Crystal & Symmetry & System & lab value & Theory & Remark & Result \\
\hline
InGa$_3$TeSe$_3$ & P3m1 & Sb on the Se site (site 2 of 3), 1 of 12 replaced & - & PBE+D3(BJ) & - & lattice constant a 3.916 Å; unit-cell parameter c 16.53 Å; ⟨d$_{NN}$⟩ (dopant site, 3-fold coordination) 2.820 Å; volumetric strain based on volume per atom 0.687 % \\
ZnP$_2$O$_6$ (zinc metaphosphate) & C2/c & (001) surface plane, 9.5 Å thin film & - & DFT (PBE) & - & ionisation energy 7.3 eV \\
BiInO$_3$ (bismuth indate) & R32 & neutral O self-interstitial, 30-atom simulation cell, with respect to the elemental phases & - & PBE+D3(BJ) & doubtful: it includes the strain energy of another functional's geometry & formation enthalpy 0.7 eV \\
AlPb$_{11}$S$_4$Se$_4$Te$_4$ & P3m1 & - & - & LAK & - & calculated widest band gap in the vicinity of the Fermi level 0.846 eV; calculated highest occupied to lowest unoccupied eigenvalue gap 0.000 eV \\
Ge3Sn2SiN8 & Pm & - & - & DFT (PBEsol) & - & density 5.296 g/cc; mean distance to the closest neighbouring atom 1.835 Å; lattice constant a 8.171 Å; unit cell dimension b 3.154 Å; unit-cell parameter c 8.252 Å; interaxial angle β in the conventional cell 118.6 degrees \\
NbWO$_4$ & P2$_1$/c & - & - & DFT (PBE) & - & density of states within about 0.4 eV of the Fermi energy 0.942 states/eV per atom \\
YNbO4 & P21 & (100) surface, 5.1 Å film & - & DFT (PBEsol) & - & surface energy σ 1.0 J/m2 \\
Fe$_5$Ni(010) surface & Cmmm & 5.9 Å thin film & - & DFT (PBEsol) & - & surface energy σ 2.8 J/m2 \\
C11b Cr$_2$Al & - & - & - & PET-OMat-S (machine-learned potential) & - & mean atomic volume 13 Å^3/atom \\
Ga$_2$SeS & P3m1 & two-dimensional (2D) nanosheet, N = 2 layers & - & HSE06@PBE & doubtful & conduction band minimum below the vacuum level 3.4 eV \\
Li$_2$F(11-20) surface & P-3m1 & 5.8 Å thin film & - & r2SCAN meta-GGA & - & work function 2.5 eV \\
kalsilite KAlSiO$_4$ & P31c & - & a = 5.16, c = 8.71 Å (trigonal kalsilite, stuffed tridymite type, diffraction) & r2SCAN meta-GGA & - & lattice constant a 5.151 Å; unit-cell parameter c 8.776 Å \\
Pd$_2$SnGe(100) surface & Pmn2$_1$ & 5.3 Å thin film & - & DFT-LDA & doubtful & density of states within about 0.2 eV of the Fermi energy 0.454 states/eV per atom \\
Zr$_2$Mo$_2$S$_7$Br & P3m1 & middle pair & - & vdW-DF-C09 & doubtful: it includes the strain energy of another functional's geometry & energy of the pair relative to the two isolated defects 1.199 eV \\
Ga4Al3As7 & Cm & - & - & DFT (PBE) & - & calculated widest band gap in the vicinity of the Fermi level 0.783 eV; calculated highest occupied to lowest unoccupied eigenvalue gap 0.783 eV \\
In$_3$AlN$_4$ & P3m1 & Zn on the Al site, 1 of 4 replaced & - & DFT (PBE) & doubtful & total magnetic moment per cell 0.132 Bohr magnetons; maximum local spin moment 0.019 Bohr magnetons \\
CdI2-type germanium diiodide & P-3m1 & two-dimensional (2D) nanosheet, 1 monolayer & - & rev-vdW-DF2 & - & cleavage energy E$_{cl}$ 0.2 J/m2 \\
Ti2ZrSSe5 & P3m1 & neutral S vacancy, 36-atom cell, from the pure elements & - & r2SCAN+rVV10 & doubtful: it includes the strain energy of another functional's geometry & formation enthalpy 3.9 eV \\
MnTe & P63/mmc & (11-20) surface, 4.2 Å film & - & PET-OMat-S (machine-learned potential) & not the ground state & surface energy σ 0.2 J/m2 \\
Ru (ruthenium) & Fm-3m & substitutional Fe dopant, 1 of 27 replaced & - & DFT (PBEsol) & - & ΔE$_{sub}$ 0.2 eV \\
tetragonal barium tetrafluorostannate & - & two-dimensional (2D) nanosheet, N = 2 layers & - & PBEsol+D3 & - & conduction band minimum below the vacuum level 2.3 eV \\
tetragonal scheelite BiVO4 & I41/a & neutral O vacancy, 24-atom cell, from the pure elements & - & DFT (PBEsol) & - & formation enthalpy 4.3 eV \\
HfTiGe$_2$(010) surface & Amm2 & 5.8 Å thin film & - & DFT-LDA & doubtful: it includes the strain energy of another functional's geometry & surface energy σ 2.0 J/m2 \\
AsSbS$_3$ & C2/m & - & - & PET-OMat-S+D3(BJ) (machine-learned potential) & - & shear modulus (VRH average) 11.73 GPa; modulus of elasticity (Hill average) 30.37 GPa; highest Gamma-point phonon wavenumber of the calculated cell 348.6 cm^-1; Poisson's ratio (Voigt–Reuss–Hill average) 0.294 \\
cuprostibite (dicopper antimonide) & - & (100) surface plane, 4.0 Å thin film & - & vdW-DF2 & - & density of states within about 0.2 eV of the Fermi energy 0.791 states/eV per atom \\
ScAlN2 & P4/mmm & - & - & MACE-MPA-0+D3(BJ) (machine-learned potential) & - & mean atomic volume 10 Å^3/atom \\
Mg$_4$Ag$_5$Cd & P4/mmm & - & - & DFT (PBE) & - & lattice constant a 3.363 Å; unit-cell parameter c 16.53 Å; density 6.654 g/cc; mean distance to the closest neighbouring atom 2.884 Å; shortest interatomic distance 2.863 Å \\
cubic niobium-tin & - & neutral Sn monovacancy, supercell of 32 atoms & - & DFT-LDA & doubtful: the average over energy may be far from the value at the Fermi level itself, and can even change the other way & density of states within about 0.4 eV of the Fermi energy 1.257 states/eV per atom \\
InGaAsSb(11-20) surface & R3m & 8.8 Å thin film & - & HSE06 hybrid DFT & - & conduction band minimum below the vacuum level 3.7 eV \\
TiNbO$_4$(010) surface & Cmmm & 6.8 Å thin film & - & vdW-DF-C09 & - & surface energy σ 1.0 J/m2 \\
SnSSe & C2/m & two-dimensional (2D) nanosheet, N = 2 layers & - & PBE+D3(BJ) & - & ionisation energy 6.1 eV \\
CoNiGeSi$_3$(11-20) surface & R3m & 3.8 Å thin film & - & DFT (PBEsol) & - & surface energy σ 1.5 J/m2 \\